DFT results

We ran revPBE on Heusler Ni₂TiSn and found that its unit-cell edge length a is 6.162 Å. Measurements on it find a = 6.095 Å (full-Heusler cubic, powder). We ran r2SCAN meta-GGA on alpha-thallium and found that its unit-cell edge length a is 3.535 Å and its c is 5.563 Å. When Tl (P63/mmc) is measured, a = 3.456, c = 5.526 Å (α, 298 K).